Computed values

ordered Ge₀.₇₅Si₀.₂₅O₂ (space group R3̄, no. 148), -2% (101̄0) biaxial strain by DFT (PBEsol) → volume 8.1 Å³ per atom
Ti₄CN (space group I4̄m2, no. 119), uniaxial [100] strain of +2% by DFT (LDA) → volume 12.5 Å³ per atom
Ca2BiTaO6 (space group P21/c) by vdW-DF-C09 → volume 13.9 Å³ per atom
zinc blende BSb by DFT (LDA) → volume 17.6 Å³ per atom
ordered Na₁.₅Li₁.₅P (space group P3m1, no. 156) by DFT (PBE) → volume 19.4 Å³ per atom
Pb2SnTiO6 (space group P4/mmm), at 3 GPa by PET-OMAD-S (machine-learned potential) → volume 12.6 Å³ per atom
fluorite-type LaH₂, initial structure: fluorite by PW91 → volume 15.0 Å³ per atom; vs experiment: volume = 15.00 Å³/atom (diffraction)
2H-WSe₂, 1.5 GPa by MACE-MPA-0+D3(BJ) (machine-learned potential) → volume 20.1 Å³ per atom; vs experiment: WSe2 (P63/mmc) at ambient pressure: volume = 20.26 Å³/atom (diffraction)
GeBiSbTe₄ (space group R3m, no. 160) by rev-vdW-DF2 → volume 31.7 Å³ per atom
Fe3Ni2 (space group Fmmm) by EAM (force field) → volume 11.3 Å³ per atom
Sr₂OBr₂ (space group Cmmm, no. 65) by DFT (PBE) → volume 27.5 Å³ per atom
TiNb₃O₈ (space group Immm, no. 71), 16 GPa by DFT (r2SCAN) → volume 10.8 Å³ per atom
MoCrSb₄ (space group P2, no. 3), -3% (010) biaxial strain by PET-OMat-S (machine-learned potential) → volume 22.8 Å³ per atom
GaAl5N6 (space group P3m1) by DFT (PBEsol) → volume 10.6 Å³ per atom
ordered Mg₀.₈Zn₀.₂O (space group R3̄m, no. 166), uniaxial [0001] strain of -1.5% by SevenNet-0 (machine-learned potential) → volume 9.7 Å³ per atom
Zr5Al2C3 (space group R-3m), +0.8% biaxial strain in the (11-20) plane by PET-MAD-S 1.6 (machine-learned potential) → volume 16.8 Å³ per atom
alpha-LiAlO₂ (space group R3̄m, no. 166), -2.4% (0001) biaxial strain by rSCAN → volume 7.6 Å³ per atom; vs experiment: unstrained LiAlO2 (P41212): volume = 10.43 Å³/atom (345 K, diffraction)
ordered CoGe₀.₅Si₀.₅ (space group P2₁, no. 4), uniaxial [100] strain of +3% by CHGNet 0.3.0 (machine-learned potential) → volume 11.7 Å³ per atom
AgLiH₂O₂ (space group Pm, no. 6), 4 GPa by RPBE → volume 10.5 Å³ per atom
ZnSe (space group P4/nmm) by PET-MAD-S 1.6+D3(BJ) (machine-learned potential) → volume 22.1 Å³ per atom; vs experiment: ZnSe (F-43m): volume = 22.76 Å³/atom (diffraction)
AuCu₃Sn₄ (space group C2/m, no. 12) by DFT (PBEsol) → volume 19.3 Å³ per atom
Pb₂ZnTe₃ (space group I4̄m2, no. 119) by rev-vdW-DF2 → volume 41.1 Å³ per atom
Ge₂BiSbS₅ (space group R3m, no. 160) by rev-vdW-DF2 → volume 23.4 Å³ per atom
As₈Te₉ (space group R3̄m, no. 166) by PBE+D3(BJ) → volume 26.1 Å³ per atom